compound	space group	system	theory	volume [Å³ per atom]	measured
MgZnO2	P3m1	at 8 GPa	PET-OMAD-S (machine-learned potential)	11.2	-
PtCu₂	Fm-3m	-	EAM (force field)	14.5	-
rock-salt indium mononitride	-	under uniaxial strain of -0.8% in the [001] direction	GFN1-xTB (tight binding)	14.3	unstrained InN (P63mc): volume 15.39 Å³/atom (diffraction)
Sn₂S₃Te	R-3m	under uniaxial strain of +1% in the [11-20] direction	PET-OMAD-S (machine-learned potential)	25.3	-
Zn₅S₃SeTe	R3m	under biaxial strain of -2.4% in the (0001) plane	MACE-MPA-0 (machine-learned potential)	21.9	-
AuO₂F₆	P-1	under 1.5 GPa pressure	vdW-DF-C09	11.9	AuO2F6 (P-1) at ambient pressure: volume 13.06 Å³/atom (diffraction)
In2GaAlS6	R3	at 1 GPa	PET-OMAD-S+D3(BJ) (machine-learned potential)	18.8	-
Sc₂BiNiO₆	R3	-	MACE-MPA-0 (machine-learned potential)	12.5	-
Al3Ga3N4As2	P3m1	+2.4% biaxial strain in the (0001) plane	PET-OMat-S (machine-learned potential)	15.0	-
Ti₃CoPd₂Ge₃	Amm2	-	MACE-MPA-0 (machine-learned potential)	15.1	-
zinc telluride (ZnTe)	-	under biaxial strain of +1.5% in the (001) plane	bond-order (force field)	27.7	unstrained ZnTe (F-43m): volume 28.22 Å³/atom (diffraction)
Nb2SSe3	P3m1	-	GFN1-xTB (tight binding)	17.2	-